DFT results

Task: estimate the GGA-PBEsol result for rhombohedral InSbSe2 in R-3m (remark: without LO-TO splitting).
Answer: highest optical phonon frequency at Γ 142 cm⁻¹

Task: estimate the SevenNet-l3i5 (machine-learned potential) result for tetragonal Ag2CdSiTe4 in I-42m (fixed Ag2ZnSiTe4 cell) (remark: without LO-TO splitting).
Answer: highest optical phonon frequency at Γ 351 cm⁻¹

Task: estimate the DFT-LDA result for tetragonal BaMgAsBr in P4/nmm (remark: without LO-TO splitting).
Answer: highest optical phonon frequency at Γ 274 cm⁻¹

Q: What does GGA-PBEsol give for tetragonal ordered Hf0.25Zr0.5Ti0.25O2 in I-42m (biaxial ε∥ = +2%, (001) plane) (remark: without LO-TO splitting)?
A: The highest optical phonon frequency at Γ is 707 cm⁻¹.

Task: estimate the HSE result for HfTiMoCu in F-43m (remark: without LO-TO splitting).
Answer: highest optical phonon frequency at Γ 237 cm⁻¹

Q: What does GGA-PBEsol give for orthorhombic NbCu in Pmmn (remark: without LO-TO splitting)?
A: The highest optical phonon frequency at Γ is 231 cm⁻¹.

Task: estimate the vdW-DF-cx result for trigonal ordered Mg0.25Hg0.75S in P3m1 (+6.75% shear deformation between [1-100] and [0001]) (remark: without LO-TO splitting).
Answer: highest optical phonon frequency at Γ 346 cm⁻¹

Q: What does HSE give for orthorhombic TiRh5 in Cmmm ([001] axis strained uniaxially by -2%) (remark: without LO-TO splitting)?
A: The highest optical phonon frequency at Γ is 272 cm⁻¹.

Task: estimate the PET-MAD-S 1.6+D3(BJ) (machine-learned potential) result for Ga4TeS3 in P3m1 (-1.5% biaxial strain in the (0001) plane) (remark: without LO-TO splitting).
Answer: highest optical phonon frequency at Γ 354 cm⁻¹

Q: What does GGA-PBEsol give for zinc blende gallium nitride in F-43m ([111] axis strained uniaxially by +0.75%) (remark: without LO-TO splitting)?
A: The highest optical phonon frequency at Γ is 534 cm⁻¹.
Experimentally, unstrained GaN (F-43m) has a highest zone-centre phonon of 552 cm⁻¹.

Task: estimate the rVV10 result for trigonal Pt3NbSe2Te6 in P3m1 (remark: without LO-TO splitting).
Answer: highest optical phonon frequency at Γ 226 cm⁻¹

Task: estimate the AM05 result for tetragonal RuPt in P4/mmm (remark: without LO-TO splitting).
Answer: highest optical phonon frequency at Γ 213 cm⁻¹

Q: What does GGA-PBEsol give for rhombohedral ordered Ga0.5Al0.5P0.75Sb0.25 in R3m (remark: without LO-TO splitting)?
A: The highest optical phonon frequency at Γ is 434 cm⁻¹.

Q: What does rVV10 give for Sc2CF2 in R-3m (+2.25% biaxial strain in the (0001) plane) (remark: without LO-TO splitting)?
A: The highest optical phonon frequency at Γ is 622 cm⁻¹.

Task: estimate the GGA-PBEsol result for orthorhombic ordered Al0.8Ga0.2Sb0.8As0.2 in Imm2 (remark: without LO-TO splitting).
Answer: highest optical phonon frequency at Γ 343 cm⁻¹

Q: What does GGA-PBEsol give for trigonal Ba3OS2 in P-3m1 (remark: without LO-TO splitting)?
A: The highest optical phonon frequency at Γ is 294 cm⁻¹.